Calculated properties

compound; symmetry; system; experiment; functional; result
W2Mo; P-3m1; -; -; DFT-LDA; "unit-cell parameter a 4.434 Å; lattice constant c 2.713 Å; calculated density 16.67 g/cm^3; mean NN distance 2.713 Å; closest atom–atom distance 2.713 Å"
AlCu; R-3m; -; -; DFT (PBEsol); "unit-cell parameter a 2.743 Å; lattice constant c 12.16 Å"
fergusonite YNbO4; -; N_O (3-fold site), doped with 6.25% nitrogen; -; DFT (PBEsol); "unit-cell parameter a 7.061 Å; b 10.93 Å; lattice constant c 5.078 Å; mean dopant–nearest-neighbour distance 1.908 Å; relative change in volume per atom 0.787 %"
rutile CrO2; P42/mnm; -; a = 4.422, c = 2.918 Å (tetragonal), density 4.9 g/cm³; DFT (PBEsol); "unit-cell parameter a 4.394 Å; lattice constant c 2.891 Å; calculated density 4.998 g/cm^3; mean NN distance 1.884 Å; closest atom–atom distance 1.884 Å"
Li2TaNbO6; R-3; Mo substituting for Ta, 1 in 4; -; DFT (PBE); "unit-cell parameter a 5.209 Å; lattice constant c 13.80 Å; average distance from the impurity site to the 6 nearest atoms 1.959 Å; relative change in volume per atom -0.374 %"
4H-Ge; P63/mmc; Ga_Ge (site 1 of 2), 1/32 substitution; -; DFT (PBEsol); "unit-cell parameter a 4.008 Å; lattice constant c 13.18 Å; average distance from the impurity site to the 4 nearest atoms 2.433 Å; relative change in volume per atom -0.391 %"
NdB6; Pm-3m; -; a = 4.11 Å (CaB6 type (D21)), density 4.93 g/cm³; DFT (PBEsol); "unit-cell parameter a 4.112 Å; calculated density 4.994 g/cm^3; mean NN distance 1.839 Å; closest atom–atom distance 1.642 Å"
HfTiSi4; F222; -; -; DFT (PBE); "unit-cell parameter a 4.946 Å; b 8.478 Å; lattice constant c 8.772 Å"
ZnGeNAs; P3m1; -; -; DFT (PBE); "unit-cell parameter a 3.632 Å; lattice constant c 6.155 Å"
ordered Mg0.2Zn0.8O; R3m; -; -; DFT (PBE); "unit-cell parameter a 3.267 Å; lattice constant c 39.90 Å"
Mo; Im-3m; W_Mo, doped with 12.5% tungsten; -; r2SCAN meta-GGA; "unit-cell parameter a 3.153 Å; average distance from the impurity site to the 8 nearest atoms 2.730 Å; relative change in volume per atom 0.104 %"
YCoGa5; P4/mmm; -; a = 4.213, c = 6.793 Å (HoCoGa5-type tetragonal, single crystal, 296 K, single-crystal X-ray diffraction); DFT (PBE); "unit-cell parameter a 4.229 Å; lattice constant c 6.834 Å"